Simulation summary

compound; symmetry; case; method; remark; result; experiment
body-centered cubic tantalum; -; +2.4% [111] uniaxial strain, lateral dimensions fixed; spline MEAM (force field); -; "energy relative to the unstrained cell 10.95 meV/atom; uniaxial stress, positive in tension 7.579 GPa"; -
Al3InP2Sb2; R3m; +1.5% biaxial strain parallel to (0001), zero out-of-plane strain; PET-OMat-S (machine-learned potential); without LO-TO splitting; highest zone-center phonon 412 cm⁻¹; -
AlGa2P2Sb; Cm; -; GW (G₀W₀@HSE06); -; computed smallest direct gap 1.733 eV; -
Rh2CuAl; P4/mmm; -; HSEsol; -; volume 12.6 Å³ per atom; -
Cu2GeS2Te; Imm2; uniaxial [010] strain of +1%; GGA-PBEsol; -; lowest optical phonon at the zone centre (negative if imaginary) 66.36 cm⁻¹; -
PtCu5; P2/m; -; PBEsol+SOC; -; density of states within about 0.4 eV of the Fermi level 0.341 states/eV per atom; -
rock-salt TiN; Fm-3m; +2% biaxial strain in the (111) plane; MEAM (force field); -; volume 9.8 Å³ per atom; unstrained TiN (Fm-3m): volume = 9.49 Å³/atom (diffraction)
HfPdGe; F-43m; -; vdW-DF2; -; computed smallest direct gap 1.141 eV; -
rhombohedral lanthanum ferrite; R-3c; uniaxial [0001] strain of -3%; GGA-PBEsol; -; "density of states within about 0.2 eV of the Fermi level 0.547 states/eV per atom; spin polarisation near the Fermi level -60.75 %; largest spin moment on one atom 2.430 μB"; unstrained LaFeO3 (Pnma): ordered moment = 3.77 μB (powder, for Fe, time-of-flight neutron diffraction)
vanadium hafnium tungsten carbide (VHf2WC4); Pmmm; -; HSE12s; -; computed band gap 0.00 eV; -
sodium nickel oxide (Na2NiO2); R-3m; with the lattice vectors of Ag2NiO2; GGA-PBEsol; -; magnetic moment 0.23 μB per atom; -
intermetallic NbRh2Hg; I4/mmm; -; r²SCAN; without LO-TO splitting; highest zone-center phonon 184 cm⁻¹; -
lead tin chloride (Pb2SnCl6); R-3m; -; rVV10; without LO-TO splitting; highest zone-center phonon 193 cm⁻¹; -
intermetallic SrLaAg2Ga2; P-3m1; uniaxial [11-20] strain of -1.2%; PET-OMAD-S (machine-learned potential); doubtful: it relaxed to a cell whose proportions differ from the given one's by over 8%; volume 24.1 Å³ per atom; -
GeTe (germanium telluride); Cmc21; with the lattice vectors of SiTe; rev-vdW-DF2; -; "density of states within about 0.2 eV of the Fermi level 0.219 states/eV per atom; mean Fermi velocity 3.367 10⁵ m/s"; -
ZnHfN2; R-3m; -; DD-r²SCANH; -; computed smallest direct gap 3.327 eV; -
Sc2SbTe; R-3m; -; LDA; -; volume 23.8 Å³ per atom; -
CsNa2BiBr6; R3; -2.4% biaxial strain in the (0001) plane; PET-OMat-S (machine-learned potential); -; "energy relative to the unstrained cell 3.065 meV/atom; mean in-plane stress, positive in tension -0.566 GPa"; -
francium cesium lead fluoride (FrCsPb2F6); Fm-3m; -; GGA-PBEsol; -; bulk modulus 45 GPa; -
InB3As4; P-4m2; -; BEEF-vdW; -; lowest optical phonon at the zone centre (negative if imaginary) 46.16 cm⁻¹; -
Pb4Cd2S3Se3; C2/m; +2.25% uniaxial strain along [010], other dimensions held; PET-OMat-S (machine-learned potential); -; lowest optical phonon at the zone centre (negative if imaginary) -48.10 cm⁻¹; -
In2ICl; C2/m; -; r²SCAN; doubtful: it relaxed to a cell whose proportions differ from the given one's by over 8%; volume 39.7 Å³ per atom; -
Ge3C; P3m1; -; TASK; -; density of states within about 0.2 eV of the Fermi level 0.106 states/eV per atom; -
ZnMgRbBO3Br2; R3; -; vdW-DF-cx; -; computed band gap 4.25 eV; -
ZnCd2S2Te; P3m1; -; GGA-PBEsol; without LO-TO splitting; highest zone-center phonon 294 cm⁻¹; -
Li3H3ICl2Br3; Cm; -; LDA; -; electron effective mass 0.35 electron masses; -
intermetallic VPtGa; P-62m; -; GGA-PBEsol; -; "elastic constant C13 125.9 GPa; elastic constant C33 299.5 GPa; elastic constant C44 69.31 GPa; largest spin moment on one atom 0.417 μB; Poisson's ratio (Hill average) 0.347; longitudinal speed of sound in a polycrystal 4.874 km/s"; -
cinnabar mercury telluride; -; shear strain of +3.6% between the [11-20] and [0001] directions; HSE; -; "computed smallest direct gap 1.421 eV; energy relative to the unstrained cell 1.870 meV/atom; shear stress 0.481 GPa"; unstrained HgTe (F-43m): band gap = 0 eV (a semimetal, at an unstated temperature)
BaHBrCl; Pm; +0.5% biaxial strain in the (001) plane; GGA-PBEsol; without LO-TO splitting; highest zone-center phonon 4124 cm⁻¹; -
hafnium titanium niobium nitride (HfTi2NbN4); P3m1; -; revTPSS; -; computed band gap 0.00 eV; -
KNaLiVTe4; I-4; -; GGA-PBEsol; -; formation energy -0.56 eV per atom; -
Hf2MoIn; P4/mmm; at 6 GPa; HSE; -; lowest optical phonon at the zone centre (negative if imaginary) 93.61 cm⁻¹; -